YCu (Pm-3m) by PBEsol (remark: without LO-TO splitting) -> highest optical phonon frequency at Γ 147 cm^-1
Mo₃Al (Immm) by PBEsol -> V/N 15 Å^3/atom
CdHgTe2 (P-4m2) by LDA -> V/N 33 Å^3/atom
ScInGaN3 (P3m1) by PBEsol -> static εr 47
TaGa₃ (I4/mmm) by optB88-vdW -> density of states within about 0.2 eV of the Fermi energy 0.242 states/eV per atom, mean Fermi velocity ⟨vF⟩ 3.762 10⁵ m/s
magnesium oxide (MgO) (Fm-3m), +2% (111) biaxial strain by PBEsol -> ΔE vs. the undeformed cell 8.419 meV atom⁻¹, ⟨σ∥⟩ (tension positive) 7.302 GPa
Ti2CS (P63/mmc), +2% biaxial strain in the (0001) plane by r2SCAN -> V/N 13 Å^3/atom; vs observed: unstrained Ti2CS (P63/mmc): volume = 12.49 Å³/atom (diffraction)
LaAgPb₂ (P4/nmm) by r2SCAN -> calculated band gap 0.0 eV
HfPtSi (F-43m), -0.75% (111) biaxial strain by vdW-DF-cx -> V/N 18 Å^3/atom; vs observed: unstrained HfPtSi (Pnma): volume = 15.91 Å³/atom (diffraction)
HfMoSi (P3m1) by PBEsol -> V/N 17 Å^3/atom
T2-MgAl₂C₂ (P-3m1), at p = 4 GPa by PBEsol -> V/N 11 Å^3/atom; vs observed: MgAl2C2 (P-3m1) at ambient pressure: volume = 11.49 Å³/atom (298 K, diffraction)
delafossite PtCoO₂ by LDA (remark: doubtful: it includes the strain energy of another functional's geometry) -> E_f -1.1 eV per atom
CoCu2Al (P4/mmm) by PBEsol -> E_f -0.2 eV per atom
zinc blende boron phosphide (F-43m) by PET-MAD-S 1.6 (machine-learned potential) -> V/N 12 Å^3/atom; vs observed: volume = 11.68 Å³/atom (diffraction)
fluorite-type tin dioxide (Fm-3m) by BLYP -> density of states within about 0.2 eV of the Fermi energy 0.025 states/eV per atom, total energy with respect to the rutile-type structure 270.8 meV atom⁻¹
ScAlN₂ (R-3m), -1.6% (0001) biaxial strain by PBEsol -> polycrystalline shear wave velocity 6.395 km/s, Debye temperature (elastic) 995.6 K
LaAuGe (P6₃mc), -0.75% (0001) biaxial strain by r2SCAN+SOC -> calculated band gap 0.0 eV
NbRuAl₂ (I-4m2) by PBEsol -> calculated band gap 0.0 eV
hexagonal close-packed aluminum by PBEsol -> density of states within about 0.4 eV of the Fermi energy 0.410 states/eV per atom, ħω_p (directional average) 12.77 eV, ωp (basal plane) 12.52 eV, c-axis Drude plasma frequency 13.25 eV, product of resistivity and electron mean free path, averaged over directions 4.768 10⁻¹⁶ Ω m², resistivity–mean free path product in the basal plane 4.961 10⁻¹⁶ Ω m²; vs observed: Al (Fm-3m): plasma energy = 15.3 eV (Drude fit to optical data), plasma energy = 14.98 eV, plasma energy = 12.5 eV (by fitting optical data), product of resistivity and mean free path = 7.6 10⁻¹⁶ Ω m² (single crystal, by Fuchs' model, residual resistivity against thickness)
Mo₃Ni (Pm-3m) by r2SCAN -> wavenumber of the lowest-lying optical phonon at the Brillouin zone centre (negative if imaginary) 185.7 cm^-1, e-ph coupling constant 0.599, electron mean free path λ (300 K) 5.474 nm
rock-salt SrTe (Fm-3m) by PBE0 -> calculated direct gap Eg,dir 3.991 eV; vs observed: smallest direct gap = 3.6 eV (optical spectroscopy)
alpha-Ti (P63/mmc), -0.8% biaxial strain in the (0001) plane by r2SCAN -> resistivity ρ at 300 K 44 μΩ-cm; vs observed: unstrained Ti (α, hcp, P63/mmc): resistivity = 42 μΩ cm (293 K)
CsCl-type CaHg by rSCAN -> density of states within about 0.2 eV of the Fermi energy 0.543 states/eV per atom, mean Fermi velocity ⟨vF⟩ 8.444 10⁵ m/s
TiPtSi (F-43m) by PBEsol (remark: without LO-TO splitting) -> highest optical phonon frequency at Γ 295 cm^-1
epsilon-zirconium dihydride, at p = 5 GPa by PBEsol (remark: doubtful) -> G_VRH 38.36 GPa, Hill Young's modulus EH 106.6 GPa, elastic stiffness constant C44 40.08 GPa, polycrystalline Poisson's ratio ν (Hill average) 0.389, longitudinal sound speed in the polycrystalline material 5.944 km/s, polycrystalline shear wave velocity 2.533 km/s
L12 YPt₃ (Pm-3m) by PBEsol -> B0 196 GPa
sodium hexafluoroantimonate (NaSbF₆) (Fm-3m), +3% strain along [111], no Poisson relaxation by r2SCAN -> ΔE vs. the undeformed cell 0.651 meV atom⁻¹, stress along the uniaxial loading direction (positive for tension) 0.939 GPa
hexagonal close-packed zirconium by r2SCAN -> V/N 24 Å^3/atom; vs observed: volume = 23.28 Å³/atom (diffraction)
CaGe (Cmcm) by PBE -> density of states within about 0.2 eV of the Fermi energy 0.424 states/eV per atom
YMgGe (P63/mmc), on the lattice of YAuGe by r2SCAN -> density of states within about 0.2 eV of the Fermi energy 0.487 states/eV per atom
MgGeS₃ (R-3) by HSE06@PBE -> calculated band gap 1.7 eV
Na₂F (P-3m1) by r2SCAN -> E_f -1.9 eV per atom